Calculated properties

## AlP [Cmc21]
r2SCAN meta-GGA results
bulk modulus K: 91 GPa
expt.: AlP (F-43m): bulk modulus = 95 GPa

## FeRuRhGe [No. 216]
DFT (PBEsol) results
elastic tensor component C12: 190.8 GPa
elastic tensor component C44: 107.8 GPa
highest spin magnetic moment among all atomic sites: 3.060 μB
polycrystalline Poisson's ratio ν (Hill average): 0.330
longitudinal sound speed in the polycrystalline material: 5.845 km s⁻¹
polycrystalline shear wave velocity: 2.943 km s⁻¹

## Zn₄S₃Se [No. 38]
HSE06 hybrid DFT results
calculated smallest valence-to-conduction band gap at the same k-point: 2.833 eV

## MgZnC₂N₄ [No. 166], SL with (m, n) = (1, 1)
DD-RSH-CAM results
calculated band gap: 5.5 eV

## NH₄At [No. 44], under biaxial strain of +2% in the (001) plane
r²SCAN+D3(BJ) results
remark: without LO-TO splitting
top zone-centre optical mode: 3430 1/cm

## PdAlTe₄ [No. 2]
DFT (PBEsol) results
density of states within about 0.4 eV of the Fermi energy: 0.463 states/eV per atom

## hexabromodisilane [No. 148], under an applied pressure of 1 GPa
HSE06+D3 results
min. optical phonon freq. at Γ (imag. as negative): 28.91 1/cm

## aluminum nitride [No. 160]
r²SCAN0 results
calculated smallest valence-to-conduction band gap at the same k-point: 6.750 eV
expt.: AlN (F-43m): smallest direct gap = 5.93 eV (film, spectroscopic ellipsometry)

## In₃AsS₂Se₄ [No. 8], same cell size and shape as Sb₃AsS₂Se₄
r²SCAN+D3(BJ) results
min. optical phonon freq. at Γ (imag. as negative): -80.46 1/cm

## Li2La4Pd3Pt3 [I4/mmm]
HSE06 hybrid DFT results
density of states within about 0.4 eV of the Fermi energy: 0.340 states/eV per atom

## SnGe₂Si₅ [No. 156]
vdW-DF-cx results
ΔHf: 0.1 eV per atom

## LuCuGa [No. 194]
HISS+SOC results
mean atomic volume: 18 Å³/atom